DFT results

MgAlGaSnAs4 in I-4
functional: HSE06
calculated smallest direct gap: 1.504 eV

Sc2Te2O6ClF in Pm, monoclinic
functional: HSE06
calculated smallest direct gap: 4.802 eV

GaBNAs in P-6m2, hexagonal, -1% biaxial strain in the (0001) plane
functional: GW (G₀W₀@r2SCAN)
calculated smallest direct gap: 0.584 eV

ordered Mg0.5Zn0.5O in P-3m1, trigonal, +1% uniaxial strain along [0001]
functional: WC
calculated smallest direct gap: 1.873 eV
expt.: Mg0.5Zn0.5O (alloy, P63mc): band gap 4.5 eV (film)

InGaSSe in R3m, -1% biaxial strain in the (0001) plane
functional: HSE06+D3(BJ)
calculated smallest direct gap: 1.728 eV

r-BN in R3m, rhombohedral, at 3 GPa
functional: HSE06
calculated smallest direct gap: 6.154 eV
expt.: BN (hexagonal (h-BN), P63/mmc): smallest direct gap 6.4 eV (film, 300 K, photocurrent spectroscopy)

RbKAuAs in Ama2, orthorhombic
functional: PBEsol
calculated smallest direct gap: 0.956 eV

MgCdZnS3 in Imm2, orthorhombic
functional: r2SCAN+D3(BJ)
calculated smallest direct gap: 2.492 eV

NiAs-type MgSe in P63/mmc, +3% biaxial strain in the (0001) plane, other dimensions held
functional: HLE17
calculated smallest direct gap: 2.619 eV
expt.: unstrained MgSe (zincblende, F-43m): band gap 4.0 eV

CdGa4P4S in R3m, rhombohedral
functional: r2SCAN+D3(BJ)-ATM
calculated smallest direct gap: 1.913 eV

Ca2NI in P63/mmc, hexagonal, at 1.5 GPa
functional: HSE06
calculated smallest direct gap: 3.569 eV

CsRbTe in P4/nmm, tetragonal, -3% biaxial strain in the (001) plane
functional: DD-RSH-CAM
calculated smallest direct gap: 3.727 eV

ordered PbS0.5Se0.25Te0.25 in I-4m2, tetragonal
functional: HSE06
calculated smallest direct gap: 0.554 eV

Ga2AlN3 in P3m1, +3% uniaxial strain along [0001]
functional: GLLB-SC
calculated smallest direct gap: 3.463 eV
expt.: Ga2AlN3 (alloy, P63mc): band gap 4.09 eV (film, photoluminescence peak)

BaSr2Ga3Sn3H3 in R3, rhombohedral, on the lattice of BaSr2In3Sn3H3
functional: HSE06
calculated smallest direct gap: 0.309 eV

YLuNbAsO8 in I-4m2
functional: r2SCAN
calculated smallest direct gap: 4.711 eV